Crystal; Symmetry; System; Method; Remark; Formation energy [eV/atom]; experimental value
LaPd5; P6/mmm; -; PBE; doubtful: it includes the strain energy of another functional's geometry; -0.6; -
zinc-blende AlP; No. 216; -; PBE; doubtful: it includes the strain energy of another functional's geometry; -0.6; formation enthalpy -166.5 kJ/mol (single crystal, 298 K)
tetragonal MoB; -; -; PET-OMAD-S (machine-learned potential); -; -0.6; formation enthalpy -103.9 kJ/mol, or -0.5384 eV/atom (powder, 298 K)
CdI2-type HfS2; -; nanosheet, 1 monolayer; SevenNet-0 (machine-learned potential); doubtful: it includes the strain energy of another functional's geometry; -1.6; -
orthorhombic Sn2AsBr; No. 31; nanosheet, 1 monolayer; rev-vdW-DF2; -; -0.4; -
rhombohedral IrCo2Ni2Al5; No. 160; -; SevenNet-l3i5 (machine-learned potential); -; -0.7; -
tetragonal ordered Ti0.5Zr0.5O2; No. 88; -; SevenNet-l3i5 (machine-learned potential); -; -3.2; ZrTiO4 (Pbcn): formation enthalpy -2024.1 kJ/mol (298 K)
Ga2AlP2As; P3m1; -; r2SCAN+D3(BJ)-ATM; doubtful: it includes the strain energy of another functional's geometry; -0.6; -
tetragonal ordered PbZr0.5Ti0.5O3; No. 99; -; rSCAN; doubtful: it includes the strain energy of another functional's geometry; -2.7; -
rhombohedral ordered Hg0.5Zn0.5S; No. 160; -; MACE-MPA-0+D3(BJ) (machine-learned potential); -; -0.5; -
monoclinic ordered Hf0.5Ti0.5VO4; No. 6; -; revTPSS; doubtful: it includes the strain energy of another functional's geometry; -2.7; -
trigonal Na2SeO3; No. 150; -; MACE-MPA-0+D3(BJ) (machine-learned potential); -; -1.6; Na2SeO3 (P21/c): formation enthalpy -958.6 kJ/mol (298 K)
orthorhombic In4S3; No. 58; -; r2SCAN+D4; -; -0.6; -
orthorhombic ordered ZnSe0.75Te0.25; No. 38; -; PBEsol; -; -0.6; -
monoclinic ordered GaP0.25As0.5Sb0.25; No. 8; -; PBE; -; -0.3; -
trigonal HfWC; No. 156; -; PW91; doubtful: it includes the strain energy of another functional's geometry; -0.5; -